Computed values

Sr2HfRuO6 (I4/m), -1% biaxial strain in the (100) plane / PBE / magnetic moment per atom: 0.20 μ_B/atom
La2MoN2O2 (P-6m2) / PBEsol / magnetic moment per atom: 0.16 μ_B/atom
La3FeAl2O9 (P4/mmm), +2% uniaxial deformation along [001] / PBEsol / magnetic moment per atom: 0.17 μ_B/atom
MnCoB2 (Pmn21) / LDA / magnetic moment per atom: 0.45 μ_B/atom [observed: Co0.5Mn0.5B (alloy, Pnma): saturation moment per atom 0.4245 μB (VSM)]
Cu2NiSe3 (P-6m2), at 6 GPa / PBE (remark: doubtful) / magnetic moment per atom: 0.09 μ_B/atom
Fe2PtNi (P2/m) / LDA / magnetic moment per atom: 1.57 μ_B/atom
Li8VO5F (P63) / PBE+U / magnetic moment per atom: 0.13 μ_B/atom
Sn2VS4Se2, two-dimensional (2D) nanosheet / LDA / magnetic moment per atom: 0.08 μ_B/atom
Lu3MnO6 (Cmc21) / PBE+U / magnetic moment per atom: 0.00 μ_B/atom
Mn3Co3Sn2 (P-4m2) / PBEsol / magnetic moment per atom: 1.52 μ_B/atom
Fe3Pb2 (R-3m) / LDA (VWN) / magnetic moment per atom: 1.25 μ_B/atom
L12 FePd3, biaxially strained by +2.4% in the (110) plane, cell otherwise fixed / PBEsol / magnetic moment per atom: 1.08 μ_B/atom [observed: unstrained FePd3 (Pm-3m): saturation moment per atom 1.1 μB (magnetic induction)]